At the r2SCAN meta-GGA level, L12 Fe3Ge (-0.8% biaxial strain in the (001) plane) shows a near-Fermi-level density of states (DOS, window half-width ≈ 0.2 eV) of 0.395 states/eV per atom, an average v_F of 5.272 10⁵ m/s, a spin polarisation in the vicinity of the Fermi level of 8.20 %, a maximum site-projected spin moment of 2.739 μB, a strain energy E_s of 0.976 meV atom⁻¹ and a mean in-plane stress (negative in compression) of -1.506 GPa. Measurements on unstrained Fe3Ge (Pm-3m) find an ordered moment of 2.2 μB (for Fe, magnetization and Mossbauer spectroscopy).